Computed values

| formula | space group | case | lab value | method | remark | result |
|---|---|---|---|---|---|---|
| Mo₂S₂SeTe | P3m1 | As_Se (site 1 of 2), 1 in 6 | - | rVV10 | - | a-axis length 3.338 Å; c lattice constant 25.99 Å; average of the 3 shortest interatomic distances from the doping site 2.585 Å; volumetric strain based on volume per atom -0.661 % |
| (110) rock-salt TiN surface | Fm-3m | 9.0 Å film | - | GGA-PBEsol | doubtful: it includes the strain energy of another functional's geometry | surface energy 2.91 J m-2 |
| LiO₄I | I4₁/a | - | LiO4I (P21/c): volume 14.40 Å³/atom (diffraction) | PBE+D3(BJ) | - | volume 12.3 Å³ per atom |
| MoWTaN₃ | P3m1 | Mo_W⁰, 24-atom cell, from the pure elements | - | PET-OMAD-S (machine-learned potential) | - | E_f -0.41 eV |
| Pd₄S | P-42₁c | - | - | GGA-PBEsol | - | volume 14.4 Å³ per atom |
| (101) Co₂YB₂ surface | I4/mmm | 13.3 Å film | - | GGA-PBEsol | - | work function 4.88 eV |
| GeSi8C3 | P3m1 | neutral C vacancy (site 1 of 3), 36-atom cell, from the pure elements | - | GGA-PBEsol | doubtful | E_f -1.63 eV |
| PtTiSTe₃ | Pm | two-dimensional crystal, 1 layer | - | PBE+D3(BJ) | - | formation energy -0.49 eV atom⁻¹ |
| Ca2NH | P-3m1 | (10-10) surface, 12.0 Å film | - | HSE06@PBE | - | ionization potential (IP) 2.75 eV |
| Sn₂TiS₆ | C2/m | two-dimensional crystal, 2 layers | - | r²SCAN | - | theoretical lowest direct bandgap 1.221 eV |
| β-MoB2 | R-3m | (11-20) surface, 9.1 Å film | bulk MoB2 (phase not stated): band gap 0 eV (a metal, no gap) | GGA-PBE | - | theoretical bandgap 0.00 eV |
| (110) Ru₂WTi surface | P4/mmm | 6.3 Å film | - | r²SCAN | - | mean density of states in a window of roughly ±0.2 eV centred on EF 0.672 states/eV per atom |